Computed values

Compound & Symmetry & Case & Theory & Volume per atom [Å³ per atom] & observed \\
\hline
Al$_{5}$NPAs$_{3}$ & R3m & - & GFN1-xTB (tight binding) & 19.7 & - \\
potassium silver gold sulfide (KAg$_{2}$AuS$_{2}$) & C2/c & - & GGA-PBEsol & 26.0 & - \\
Cs2CdZnF6 & Fm-3m & - & HSE & 16.7 & - \\
C$_{6}$H$_{11}$NO$_{5}$ & P1 & - & rVV10 & 8.1 & volume = 8.15 Å³/atom (150 K, diffraction) \\
Pt$_{2}$VS$_{2}$Se$_{4}$ & P3m1 & non-spin-polarized & rev-vdW-DF2 & 19.9 & - \\
intermetallic MoNi$_{4}$ & I4/m & uniaxial strain ∥ [110]: -1.5% & PET-OMat-S (machine-learned potential) & 11.6 & unstrained MoNi4 (I4/m): volume = 11.66 Å³/atom (diffraction) \\
yttrium zirconium oxide (Y$_{2}$ZrO$_{2}$) & I4/mmm & - & HSE & 22.2 & - \\
intermetallic AgAl & P2$_{1}$3 & - & r²SCAN & 16.6 & AgAl (R-3m): volume = 17.18 Å³/atom (diffraction) \\